DFT results

PBE+D3(BJ) gives B4N3P in Pmm2 a formation energy of -0.52 eV atom⁻¹. DFT (LDA) gives antifluorite K2Se in Fm-3m (-1.5% biaxial strain in the (001) plane) an elastic strain energy of 1.836 meV/atom and a mean in-plane stress σ$_∥$ (positive = tensile) of -0.569 GPa. MACE-MPA-0 (machine-learned potential) gives ScInN$_2$ (scandium indium nitride) in P3m1, No. 156 an elastic modulus C$_{44}$ of 54.49 GPa, a Poisson's ratio (Voigt–Reuss–Hill average) of 0.329, a polycrystalline longitudinal sound velocity of 5.843 km/s, a speed of sound (shear waves, polycrystal) of 2.949 km/s and a θ$_D$ from elastic constants of 398.1 K. TPSS gives GeSiO4 in I-4 a calculated direct band gap of 5.177 eV. In the lab, CdO (Fm-3m) shows a volume of 12.95 Å³/atom (diffraction). DFT (r2SCAN) predicts that wurtzite CdO in P63mc has a volume of 16.4 Å³/atom. PBE+D3(BJ) predicts that a sheet of BiInS$_3$ (bismuth indium sulfide) (on the lattice of BiInSe3) (remark: doubtful) has a conduction band minimum below the vacuum level of 5.17 eV. DFT-PBE predicts that cubic perovskite YAlO$_3$ has a harmonic average of the effective mass of holes over crystal directions of 0.744 m₀. DFT-PBEsol gives MgCdTe$_2$ (magnesium cadmium telluride) in R3m, No. 160 (+0.75% biaxial strain in the (0001) plane) a calculated band-gap energy of 1.24 eV. DFT (r2SCAN) gives Li$_4$GeCO$_6$ in C2, No. 5 (at 8 GPa) a volume of 8.8 Å³/atom. DFT-PBEsol gives Pb$_2$HfTiO$_6$ (lead hafnium titanium oxide) in R3m, No. 160 (remark: doubtful) a CBM effective mass of 1.14 m₀. AM05 gives GeSi$_7$ in Pmm2, No. 25 (+1.5% shear strain between [100] and [010]) (remark: without LO-TO splitting) a maximum zone-center phonon frequency (no LO-TO splitting) of 502 cm-1. PET-OMAD-S (machine-learned potential) predicts that a sheet of FeSe (iron selenide) (+1% biaxial strain in its plane) has an elastic strain energy of 1.915 meV/atom and an average in-plane stress (tensile positive) of 0.912 N/m.